Simulation summary

At the PBEsol level, AlAgSeS (space group P$\bar{4}$) (superlattice period 2 + 2) shows an atomic volume of 22.3 A^3/atom.
According to PBE+D3(BJ), ordered Hf$_{0.5}$Zr$_{0.5}$Se$_{0.5}$S$_{0.5}$Te (space group Pm) (superlattice period 2 + 2) has an atomic volume of 25.8 A^3/atom.
According to LDA, Al$_{2}$In$_{4}$PNSb$_{4}$ (space group P$\bar{4}$m2) (superlattice period 2 + 2) has an atomic volume of 27.0 A^3/atom.
According to r²SCAN+rVV10+SOC, ordered Ge$_{0.25}$Si$_{0.75}$ (space group P3m1) has an atomic volume of 20.6 A^3/atom.
At the LDA level, ordered Hf$_{0.5}$Ti$_{0.5}$NbCN (space group P3m1) (superlattice period 2 + 2) shows an atomic volume of 10.5 A^3/atom.
At the PET-OMat-S (machine-learned potential) level, Al$_{2}$CuNi (space group P4/mmm) shows an atomic volume of 12.6 A^3/atom.
At the PBE level, YBiSc2O6 (space group P-3m1) (1 + 1 superlattice) shows an atomic volume of 14.4 A^3/atom.
According to PET-OMAD-S (machine-learned potential), ordered Hf$_{0.5}$Zr$_{0.5}$N (space group C2/m) has an atomic volume of 11.6 A^3/atom.
Experimentally, CsAlF4 (P-62m) has a volume of 16.12 Å³/atom (diffraction). At the PBEsol level, CsAlF$_{4}$ (cesium tetrafluoroaluminate) (space group I$\bar{4}$m2) shows an atomic volume of 19.3 A^3/atom.
At the PBEsol level, Ag$_{2}$SrEuAs$_{2}$ (space group P$\bar{3}$m1) shows an atomic volume of 23.3 A^3/atom.
At the PBE+D3(BJ) level, Sn2SSe3 (space group P3m1) shows an atomic volume of 24.8 A^3/atom.
According to GFN1-xTB (tight binding), ordered In$_{0.25}$Al$_{0.75}$As$_{0.5}$P$_{0.5}$ (space group Amm2) (superlattice period 1 + 1) has an atomic volume of 22.6 A^3/atom.
According to PBEsol, SnRbCsCl$_{6}$ (space group R$\bar{3}$m) (superlattice period 2 + 2) has an atomic volume of 29.7 A^3/atom.
According to PBE, ordered YHf$_{0.5}$Ti$_{0.5}$C$_{4}$ (space group Pmmm) (superlattice period 1 + 1) has an atomic volume of 10.0 A^3/atom.
According to PBE, ordered Hf$_{0.5}$Zr$_{0.5}$C (space group P$\bar{6}$m2) has an atomic volume of 12.8 A^3/atom.
At the PBEsol level, Pd2SiGe (space group Pmc21) (1 + 1 superlattice) shows an atomic volume of 15.2 A^3/atom.
According to MACE-MPA-0 (machine-learned potential), Ni$_{3}$Co$_{3}$MoW (space group P$\bar{6}$m2) (superlattice period 1 + 1) has an atomic volume of 11.7 A^3/atom.
According to r2SCAN, Ag2AlInTe4 (space group I-4) (1 + 1 superlattice) has an atomic volume of 32.4 A^3/atom.
Measurements on PbTiO3 (P4mm) find a volume of 12.62 Å³/atom (298 K, diffraction). According to MACE-MPA-0+D3(BJ) (machine-learned potential), tetragonal lead titanium oxide (space group P4mm) has an atomic volume of 13.5 A^3/atom.
At the PBE level, PtRh (space group P4/nmm) (superlattice period 2 + 2) shows an atomic volume of 14.8 A^3/atom.
According to PBEsol, ordered HgSi$_{0.5}$Ge$_{0.5}$N$_{2}$ (space group P3m1) (superlattice period 1 + 1) has an atomic volume of 13.0 A^3/atom.
At the PET-MAD-S 1.6 (machine-learned potential) level, BiAg$_{2}$Ba$_{2}$As (space group P$\bar{6}$m2) (superlattice period 1 + 1) shows an atomic volume of 30.6 A^3/atom.
At the MACE-MPA-0 (machine-learned potential) level, SnHfGeSiO$_{8}$ (space group Cmm2) (superlattice period 1 + 1) shows an atomic volume of 10.6 A^3/atom.
According to LDA, ordered Mo$_{0.5}$W$_{0.5}$Ru$_{2}$Co (space group P$\bar{6}$m2) (superlattice period 1 + 1) (remark: doubtful) has an atomic volume of 13.0 A^3/atom.